Simulation summary

K2AgBr5 [I4mm] | MS1 | calculated bandgap energy 0.59 eV
Y5HfN6 [C2/m] | HSE06 | calculated bandgap energy 0.00 eV
Ni3Sn [P63/mmc] | PBEsol+DMFT | calculated bandgap energy 0.00 eV [experimental value: band gap = 0 eV (metallic, no gap)]
ZrRhAs [P-62m], (10-10) face, 5.7 Å film | GGA-PBEsol | calculated bandgap energy 0.00 eV
NbV5 [P2/m] | r²SCAN | calculated bandgap energy 0.00 eV
Si7C [I-42m], (100) face, 12.9 Å film | r2SCAN+rVV10 (remark: doubtful: the gap is so narrow that the bands may be crossed or inverted) | calculated bandgap energy 0.10 eV
SrBiO2Br [P21/m], (010) face, 8.5 Å film | GGA-PBEsol | calculated bandgap energy 3.12 eV
Y3Te2S2 [C2/m], (001) surface, 14.4 Å film | HSEsol | calculated bandgap energy 0.00 eV